First-principles data

rhombohedral B₇N₄P₃ (space group R3m) ((0001) in-plane biaxial strain of +0.75%) was studied in GFN1-xTB (tight binding), where its total energy per atom referenced to zero strain equals 1.570 meV atom⁻¹ and its avg. in-plane stress (+ = tension) equals 3.905 GPa.
Mg7La (space group P4/mmm) (+2% biaxial strain in the (001) plane) was studied in SevenNet-l3i5 (machine-learned potential) (remark: without LO-TO splitting), where its ω_max(Γ) equals 207 cm⁻¹.
Within WC, an atomically thin sheet of ordered Sn₀.₅Ge₀.₅S₂ is found to have an E_vac − E_VBM of 6.88 eV.
Within PBE, face-centered cubic platinum is found to have a D(E) averaged from about 0.2 eV below to about 0.2 eV above EF of 1.865 states/eV per atom, a mean Fermi velocity ⟨vF⟩ of 4.140 10⁵ m/s, a GH of 54.39 GPa, a Hill Young's modulus EH of 152.3 GPa, a stiffness matrix element C11 of 312.6 GPa and a stiffness matrix element C12 of 223.8 GPa. In the lab, it shows a shear modulus of 64 GPa (fcc), a Young's modulus of 168 GPa (fcc), a C11 of 347 GPa (cubic, single crystal, 298 K) and a C12 of 250.7 GPa (fcc, 298 K).
Within PBE, trigonal AlGaYN₃ (space group P3m1) is found to have an εs of 147.5.
Within r2SCAN, cubic CaSO₄ (anhydrous calcium sulfate) (space group F4̄3m) (+2% strain along the [111] axis, no transverse cell relaxation) is found to have an εs of 3.3. As measured, unstrained CaSO4 (Cmcm) has a static permittivity of 5.6.
Within PBE, ScN (space group P63/mmc) (+1.5% biaxial strain in the (0001) plane) is found to have a volume of 13.9 A^3/atom. As measured, unstrained ScN (Fm-3m) has a volume of 10.94 Å³/atom (diffraction).
hexagonal SiC (carborundum) (space group P6̄m2) was studied in rev-vdW-DF2, where its GH equals 61.39 GPa, its Hill Young's modulus EH equals 151.3 GPa, its stiffness matrix element C11 equals 521.1 GPa, its stiffness matrix element C12 equals 172.1 GPa and its stiffness matrix element C13 equals 3.30 GPa. Experimentally, SiC (hexagonal, P63mc) has a Young's modulus of 400 GPa. Experimentally, SiC (phase not stated) has a shear modulus of 169 GPa (296 K, listed among synthetic fibers).
Within optB86b-vdW, rhombohedral CoPt (space group R3̄m) (keeping the RuCo lattice) is found to have a D(E) averaged from about 0.4 eV below to about 0.4 eV above EF of 1.426 states/eV per atom and a largest on-site spin moment of 1.655 Bohr magnetons. Experiment gives unstrained CoPt (P4/mmm) an ordered moment of 1.7 μB (powder, for Co, neutron diffraction).
monoclinic GeSi₂N₄ (space group P2₁/m) (+1.5% shear, axes [010] and [100]) was studied in PET-OMat-S (machine-learned potential), where its total energy per atom referenced to zero strain equals 0.661 meV atom⁻¹ and its shear stress σs equals 1.213 GPa.
A sheet of HfZrN2I2 was studied in PBE, where its CBM depth below vacuum equals 4.27 eV.
Within GW (G₀W₀@PBE), InGaN2 (space group P-4m2) (+3.6% shear strain between [110] and [001]) is found to have a calculated bandgap energy of 0.85 eV. Experimentally, In0.5Ga0.5N (alloy, wurtzite, P63mc) has a band gap of 1.75 eV (film, 295 K, optical absorption).
trigonal Pd₃Co₁₁ (space group P3m1) ((0001) in-plane biaxial strain of -2.4%) was studied in PBEsol, where its lattice constant a equals 2.495 Å, its length of lattice vector c equals 28.90 Å, its mass per unit volume equals 10.31 g/cc, its average nearest-neighbor distance equals 2.428 Å, its shortest Co–neighbor distance in the first coordination shell equals 2.391 Å and its distance from Co to its farthest first-shell neighbor equals 2.648 Å.
trigonal Sn₂ZrBa₃O₉ (space group P3̄m1) was studied in PBEsol, where its conduction-band effective mass equals 0.31 m_e.
hexagonal AlZr₃HfN₃ (space group P6̄m2) was studied in PBEsol, where its formation energy from the elements equals -1.59 eV atom⁻¹.
Within r2SCAN, KIn2CP (space group P4mm) is found to have a lattice constant a of 4.305 Å, a length of lattice vector c of 6.898 Å, a mass per unit volume of 4.049 g/cc, an average nearest-neighbor distance of 2.499 Å, a shortest P–neighbor distance in the first coordination shell of 2.702 Å and a distance from P to its farthest first-shell neighbor of 2.702 Å.